C18H16O2 (P21/c) by rVV10 (remark: doubtful: the cell isn't fully relaxed) → volume 8.7 Å³ per atom
SnTe$_{3}$ (P4/nmm), started as P21/m by LDA (VWN) → density of states within about 0.2 eV of the Fermi level 0.457 states/eV per atom
CoSe2 (C2/m), at 6 GPa by PET-MAD-S 1.6 (machine-learned potential) → volume 16.2 Å³ per atom [measured: CoSe2 (Pa-3) at ambient pressure: volume 16.76 Å³/atom (diffraction)]
TaMoNiAl (F-43m) by SevenNet-0 (machine-learned potential) → lowest optical phonon at the zone centre (negative if imaginary) 90.70 cm⁻¹
MgGe2 (R-3m) by LDA → elastic Debye temperature 298.4 K
InAuPd (I4mm), -1.5% uniaxial strain along [001] by GGA-PBEsol → volume 17.2 Å³ per atom
Al$_{4}$AgNiCo$_{2}$ (Pmm2), on the lattice of Co2NiCuAl4 by GGA-PBEsol → mean distance to the nearest neighbour 2.421 Å, mean distance from the Ag site to its 14 nearest neighbours 2.691 Å
TiS (P$\bar{6}$m2), +2.4% biaxial strain in the (11-20) plane, other dimensions held by r2SCAN+rVV10 → density of states within about 0.2 eV of the Fermi level 0.166 states/eV per atom, mean Fermi velocity 2.319 10⁵ m/s
TiTa$_{2}$SiC$_{4}$ (P3m1) by GGA-PBEsol → formation energy -0.03 eV per atom
YNa$_{3}$Cl$_{6}$ (R$\bar{3}$) by PET-OMAD-S+D3(BJ) (machine-learned potential) → elastic constant C44 13.10 GPa, Poisson's ratio (Hill average) 0.331, longitudinal speed of sound in a polycrystal 3.863 km/s, transverse speed of sound in a polycrystal 1.942 km/s, elastic Debye temperature 221.5 K
Bi2Sb2STe5 (P2/m), +1.5% biaxial strain in the (001) plane by PET-MAD-S 1.6+D3(BJ) (machine-learned potential) → volume 32.7 Å³ per atom
Sn$_{3}$TiSSe$_{7}$ (Pm), -1.6% biaxial strain in the (001) plane by rev-vdW-DF2 → volume 24.6 Å³ per atom
CoGaAl2 (Cmcm) by r²SCAN → volume 13.8 Å³ per atom
GeSnTe$_{2}$ (P4/mmm) by SevenNet-l3i5 (machine-learned potential) → volume 30.2 Å³ per atom
AgMn$_{2}$Hf$_{3}$ (P4/mmm), at 15 GPa by r²SCAN → reflectance at 589 nm 50.18 %, refractive index at 589 nm 3.658
Cu$_{4}$Pt$_{5}$Co (P4/mmm) by LDA → theoretical band gap 0.00 eV
AlCa$_{2}$NS$_{2}$ (Cmc2$_{1}$) by r2SCAN+rVV10 → theoretical band gap 3.24 eV
Ag$_{2}$Pd$_{5}$Se (I4mm) by GGA-PBEsol (remark: without LO-TO splitting) → highest zone-center phonon frequency 243 cm⁻¹
La$_{4}$Mg$_{4}$N$_{4}$SO$_{3}$ (Cm), +4.5% biaxial strain in the (001) plane by HSE → volume 17.9 Å³ per atom
In$_{2}$Au$_{3}$Pd$_{2}$Ni$_{2}$ (P1), P1 order by HSE → theoretical band gap 0.00 eV
Pb3Cd2Sn3S8 (Cm) by PET-OMAD-S (machine-learned potential) → bulk modulus 61 GPa
ZrNi2Si2 (I4/mmm), +2% biaxial strain in the (001) plane, other dimensions held by HSE → theoretical band gap 0.00 eV
HgCd$_{4}$Se$_{5}$ (I4/mmm) by PET-OMat-S (machine-learned potential) → shear modulus (Hill average) 26.71 GPa, Young's modulus (Hill average) 69.46 GPa, elastic constant C11 94.88 GPa, elastic constant C12 44.75 GPa, elastic constant C13 38.04 GPa, elastic constant C33 91.43 GPa
Pt (R$\bar{3}$m), -1% biaxial strain in the (0001) plane by optB88-vdW → density of states within about 0.2 eV of the Fermi level 1.683 states/eV per atom, mean Fermi velocity 3.902 10⁵ m/s